{"formula": "Co6ZnGaSi4", "sg": "P6/mmm", "xc": "DFT-PBEsol", "computed bandgap [eV]": 0.0}
{"formula": "ZnV2O6", "sg": "C2", "experiment": "optical gap 2.09 eV (from a Tauc plot for an indirect gap, at an unstated temperature, by diffuse reflectance, on a powder)", "xc": "DFT-HSE06", "remark": "doubtful: this method may have relaxed the cell to another structure than the given one", "computed bandgap [eV]": 4.1}
{"formula": "orthorhombic WB", "case": "uniaxial strain ε = +2.4% along [010]", "experiment": "unstrained WB (Cmcm): band gap 0 eV (a metal, no gap)", "xc": "DFT-PBEsol", "computed bandgap [eV]": 0.0}
{"formula": "monoclinic K3In2I5", "sg": "No. 12", "xc": "GW (G0W0 from PBEsol)", "computed bandgap [eV]": 3.3}
{"formula": "hexagonal HgP2", "sg": "No. 194", "xc": "HSE06+D3(BJ)", "computed bandgap [eV]": 0.2}
{"formula": "orthorhombic Sn3ZnO4", "sg": "No. 38", "xc": "DFT-HSE06", "computed bandgap [eV]": 1.3}
{"formula": "KNbO3", "sg": "Amm2", "case": "-0.8% biaxial strain in the (010) plane", "xc": "DFT (LDA)", "computed bandgap [eV]": 2.0}
{"formula": "monoclinic ordered Zn0.5Cd0.5Ga2O4", "sg": "No. 12", "case": "+3.6% [001]/[010] shear strain", "xc": "evGW0@r²SCAN", "computed bandgap [eV]": 2.9}
{"formula": "trigonal BaSbAsO6", "sg": "No. 149", "case": "4 GPa", "xc": "DFT (LDA)", "computed bandgap [eV]": 3.5}
{"formula": "Zr6CN5", "sg": "R32", "case": "on the lattice of Nb6CN5", "xc": "DFT-HSE06", "computed bandgap [eV]": 0.0}
{"formula": "D019 Ti3Al", "experiment": "band gap 0 eV (metallic, no gap)", "xc": "DFT-HSE06", "computed bandgap [eV]": 0.0}
{"formula": "NaCl-type NaBr", "case": "+1.12% [110]/[001] shear strain", "experiment": "unstrained NaBr (NaCl structure, Fm-3m): band gap 7.5 eV (approximate value)", "xc": "TM", "computed bandgap [eV]": 4.5}
{"formula": "gamma′-Ni3Al", "sg": "Pm-3m", "case": "+3.6% biaxial strain in the (110) plane, other dimensions held", "experiment": "unstrained Ni3Al (Cu3Au type, Pm-3m): band gap 0 eV (a metal, no gap)", "xc": "PBEsol+DMFT", "computed bandgap [eV]": 0.0}
{"formula": "elpasolite Cs2LiYCl6", "sg": "No. 225", "experiment": "band gap 7.5 eV (estimate from optical spectroscopy)", "xc": "DFT (LDA)", "computed bandgap [eV]": 4.7}
{"formula": "rhombohedral ordered Ga2Se0.5Te2.5", "sg": "No. 166", "xc": "DFT (LDA)", "computed bandgap [eV]": 0.0}
{"formula": "monoclinic CdZn2Te3", "sg": "No. 9", "case": "+0.75% (001) biaxial strain", "xc": "DFT (LDA)", "computed bandgap [eV]": 0.7}
{"formula": "monoclinic KAlSe2", "sg": "No. 5", "xc": "DFT-PBEsol", "computed bandgap [eV]": 2.7}
{"formula": "rhombohedral GaAlB3N5", "sg": "No. 160", "case": "+0.75% (0001) biaxial strain", "xc": "HSEsol", "computed bandgap [eV]": 3.7}
{"formula": "rhombohedral Sn3Ge2CPb2", "sg": "No. 160", "xc": "DFT-HSE06", "computed bandgap [eV]": 0.0}
{"formula": "wurtzite BAs", "case": "-0.5% (10-10) biaxial strain", "experiment": "unstrained BAs (zincblende, F-43m): band gap 1.83 eV (single crystal, UV-Vis transmission)", "xc": "DFT-HSE06", "computed bandgap [eV]": 1.7}
{"formula": "tetragonal SmBi2O4Br", "sg": "No. 123", "xc": "DFT-r2SCAN", "computed bandgap [eV]": 0.0}
{"formula": "tetragonal Ba2SeH2", "sg": "No. 139", "xc": "SCAN", "computed bandgap [eV]": 2.4}
{"formula": "orthorhombic Bi2WO6", "sg": "No. 41", "case": "uniaxial strain ε = -1.5% along [010]", "xc": "DFT-HSE06", "computed bandgap [eV]": 3.3}
{"formula": "rhombohedral Al4NP2As", "sg": "No. 160", "case": "cell parameters taken from Ga4NP2As", "xc": "AM05", "computed bandgap [eV]": 0.0}
{"formula": "tetragonal Sr2NbO4", "sg": "No. 139", "case": "uniaxial strain ε = -1% along [110]", "xc": "DFT-HSE06", "computed bandgap [eV]": 0.0}
{"formula": "tetragonal ordered CdS0.5Te0.25Se0.25", "sg": "No. 119", "xc": "optB88-vdW", "computed bandgap [eV]": 0.0}
{"formula": "AuSbF6", "sg": "R-3", "xc": "TASK", "computed bandgap [eV]": 1.4}
{"formula": "orthorhombic ZrTiPdPtSi2", "sg": "No. 24", "xc": "Hartree-Fock", "computed bandgap [eV]": 5.1}
{"formula": "hexagonal Sr2PtCuAs2", "sg": "No. 187", "xc": "DFT-HSE06", "computed bandgap [eV]": 0.0}
{"formula": "tetragonal Mg2La2Pd", "sg": "No. 139", "xc": "HISS", "computed bandgap [eV]": 0.0}
{"formula": "rhombohedral SbAlO3", "sg": "No. 160", "xc": "LDA (VWN)", "computed bandgap [eV]": 3.1}
{"formula": "Pd5SnSe2", "sg": "I4/mmm", "case": "+3% biaxial strain in the (001) plane", "xc": "GAM", "computed bandgap [eV]": 0.0}